compound	space group	method	result	experiment
Mo	Im-3m	PBEsol	lattice parameter a 3.130 Å	a = 3.146 Å (X-ray powder camera)
rocksalt BaSe	-	r2SCAN0	lattice parameter a 6.637 Å	a = 6.59 Å (powder, X-ray diffraction)
chalcopyrite InCuSe2	-	revTPSS	lattice parameter a 5.797 Å; cell parameter along the c axis 11.677 Å	a = 5.783 Å (chalcopyrite)
Ni2LuB2C	I4/mmm, No. 139	B3LYP	lattice parameter a 3.511 Å; cell parameter along the c axis 10.416 Å	a = 3.464, c = 10.631 Å (diffraction)